{"compound": "Sn2GeSi7", "space_group": "Cm", "system": "+1% biaxial strain in the (010) plane", "method": "GLLB-SC", "electron effective mass m* [m_0]": 0.27}
{"compound": "niobium diselenide", "system": "ultrathin sheet, biaxially strained in plane by +0.5%", "method": "DFT-PBEsol", "electronic DOS in a window of about ±0.2 eV centered on the Fermi energy [states/eV per atom]": 0.894, "E_strain [meV/atom]": 0.404, "mean in-plane 2D stress (positive = tensile) [N/m]": 0.629}
{"compound": "Se5 Ta1 V1", "space_group": "#107", "system": "under 1 GPa pressure", "method": "DFT-PBE", "a-axis length [Å]": 6.646, "unit cell dimension c [Å]": 11.61, "mass density [g cm⁻³]": 4.058, "mean distance to the closest neighbouring atom [Å]": 2.348, "shortest Se–X distance (X in the first shell) [Å]": 2.298, "longest center-to-vertex distance in the Se coordination polyhedron [Å]": 2.468}
{"compound": "B2 Cd1 I8", "space_group": "#164", "system": "at the lattice parameters of ZnB₂I₈", "method": "PBEsol+D3(BJ)", "remark": "doubtful", "electron effective mass m* [m_0]": 1.01}
{"compound": "Ta1 Ti1", "space_group": "#221", "method": "DFT-PBEsol", "electronic DOS in a window of about ±0.2 eV centered on the Fermi energy [states/eV per atom]": 1.958, "mean carrier speed at the Fermi energy [10⁵ m/s]": 3.809, "total energy with respect to the P6̄m2 structure [meV/atom]": -47.99}
{"compound": "cubic SZO", "method": "B3LYP", "calculated lowest direct bandgap [eV]": 5.521}
{"compound": "Al2 Ga6 Se7 Te1", "space_group": "#156", "system": "-0.5% (101̄0) biaxial strain", "method": "PBE+D3(BJ)", "calculated lowest direct bandgap [eV]": 0.564}
{"compound": "Al2 In1 N3", "space_group": "#156", "system": "[11̄00] axis strained uniaxially by -3%", "method": "DFT-PBEsol", "a-axis length [Å]": 3.180, "unit cell dimension c [Å]": 15.97, "mass density [g cm⁻³]": 4.905, "mean distance to the closest neighbouring atom [Å]": 1.933, "shortest Al–X distance (X in the first shell) [Å]": 1.871, "longest center-to-vertex distance in the Al coordination polyhedron [Å]": 1.949}
{"compound": "face-centered cubic iridium", "method": "DFT-PBE", "electronic DOS in a window of about ±0.2 eV centered on the Fermi energy [states/eV per atom]": 0.966, "mean carrier speed at the Fermi energy [10⁵ m/s]": 7.552, "Hill shear modulus [GPa]": 219.5, "Hill Young's modulus EH [GPa]": 544.5, "elastic modulus C11 [GPa]": 584.6, "elastic modulus C12 [GPa]": 232.3, "experiment": "shear modulus 209.7 GPa, Young's modulus 517 GPa (polycrystal, annealed), C11 580 GPa (single crystal, 300 K), C12 242 GPa (single crystal, 300 K)"}
{"compound": "Cr2 Tl1", "space_group": "#139", "system": "+1.5% (001) biaxial strain", "method": "PET-MAD-S 1.6 (machine-learned potential)", "remark": "without LO-TO splitting", "highest Γ-point phonon frequency [cm^-1]": 290}
{"compound": "B4 Cr1 Re11", "space_group": "#38", "method": "DFT-PBE", "mean atomic volume [Å³/atom]": 12.3}
{"compound": "S3 Sb4 Se3", "space_group": "#6", "system": "[010] axis strained uniaxially by +0.5%", "method": "DFT-HSE06", "calculated VBM–CBM gap [eV]": 1.41, "experiment": "S3 Sb4 Se3 (alloy, Pnma): band gap 1.33 eV (nanostructure, optical absorption)"}
{"compound": "rock-salt aluminum nitride", "system": "+1% (111) biaxial strain", "method": "HSE06@PBE", "calculated lowest direct bandgap [eV]": 6.719, "experiment": "AlN (F-43m): smallest direct gap 5.93 eV (film, spectroscopic ellipsometry)"}
{"compound": "Co1 Mn1 Ni1 Pt1", "space_group": "#47", "method": "DFT-PBE", "formation energy per atom [eV per atom]": -0.16}
{"compound": "Cd2 Hg1 S4 Zn1", "space_group": "#156", "system": "P3m1 atomic arrangement with 10% mixed pairs", "method": "Stillinger-Weber (force field)", "mean atomic volume [Å³/atom]": 23.5}
{"compound": "Au3 Sb4 Y3", "space_group": "#220", "system": "-2.4% (001) biaxial strain", "method": "DFT-r2SCAN", "electron effective mass m* [m_0]": 0.26}
{"compound": "rhombohedral sodium niobium oxide", "space_group": "#161", "method": "DFT-PBEsol", "static εr": 52.5, "experiment": "NaNbO3 (perovskite, Pbcm): static permittivity 350"}
{"compound": "Fe3Sn", "space_group": "P63/mmc", "system": "spins alternating (0001) planes", "method": "WC", "magnetic moment per atom [μB/atom]": 0.00, "experiment": "Fe3Sn (P63/mmc): net moment 1.7 μB/atom (at 2 K, by SQUID magnetometry, on a single crystal)"}
{"compound": "K1 Li2 Na1 Se2", "space_group": "#99", "system": "+2% (001) biaxial strain", "method": "DFT-PBE", "static εr": 13.1}
{"compound": "Hf1 O6 Sn1 Zn2", "space_group": "#146", "system": "under 8 GPa pressure", "method": "HSE06@PBE", "calculated VBM–CBM gap [eV]": 4.84}
{"compound": "Zn3 Zr1", "space_group": "#221", "method": "PET-MAD-S 1.6 (machine-learned potential)", "bulk modulus [GPa]": 103}
{"compound": "Al1 La1 Nb1 O6 Pb1", "space_group": "#216", "system": "-1% (111) biaxial strain", "method": "DFT-r2SCAN", "a-axis length [Å]": 7.831, "mass density [g cm⁻³]": 7.775, "mean distance to the closest neighbouring atom [Å]": 2.073, "shortest Nb–X distance (X in the first shell) [Å]": 2.013, "longest center-to-vertex distance in the Nb coordination polyhedron [Å]": 2.028, "relative change in the (111) interplanar spacing [%]": 1.314}
{"compound": "monoclinic barium bismuthate", "space_group": "#12", "system": "+1% (001) biaxial strain", "method": "DFT-r2SCAN", "E_strain [meV/atom]": 1.673, "avg. in-plane stress (+ = tension) [GPa]": 1.799}
{"compound": "Be1 S4 Zn3", "space_group": "#156", "method": "SevenNet-0 (machine-learned potential)", "formation energy per atom [eV per atom]": -0.83}
{"compound": "β-bismuth monoiodide", "system": "under biaxial strain of +1% in the (100) plane, other dimensions fixed", "method": "optB88-vdW", "E_strain [meV/atom]": 1.189, "avg. in-plane stress (+ = tension) [GPa]": 0.431}
{"compound": "In4TeSeS2", "space_group": "P3m1", "method": "PET-MAD-S 1.6+D3(BJ) (machine-learned potential)", "mean atomic volume [Å³/atom]": 29.0}
{"compound": "titania", "space_group": "#154", "method": "DFT-r2SCAN", "calculated VBM–CBM gap [eV]": 3.87, "experiment": "TiO2 (phase not stated): band gap 3.2 eV"}
{"compound": "Mo1 S4 Ti1", "space_group": "#187", "method": "GFN1-xTB (tight binding)", "remark": "doubtful: it relaxed to a cell whose proportions differ from the given one's by over 8%", "Hill shear modulus [GPa]": 18.68, "Hill Young's modulus EH [GPa]": 50.26, "elastic modulus C11 [GPa]": 139.0, "elastic modulus C12 [GPa]": 49.67, "elastic modulus C13 [GPa]": 15.08}
{"compound": "B3 Eu2 Fe15 Ga2", "space_group": "#166", "method": "PBE+U", "magnetic moment per atom [μB/atom]": 0.69}
{"compound": "Co2 Ni3 Si10", "space_group": "#139", "method": "GFN1-xTB (tight binding)", "lowest optical phonon frequency at Γ (imaginary shown as negative) [cm^-1]": -62.42}
{"compound": "lithium barium hydride", "space_group": "#221", "method": "DFT (LDA)", "Hill shear modulus [GPa]": 45.70, "Hill Young's modulus EH [GPa]": 102.7, "elastic modulus C11 [GPa]": 101.5, "elastic modulus C12 [GPa]": 17.44, "elastic modulus C44 [GPa]": 48.32}
{"compound": "N4 Nb3 Ta1", "space_group": "#25", "system": "-0.5% (001) biaxial strain", "method": "DFT-PBEsol", "mean atomic volume [Å³/atom]": 10.4}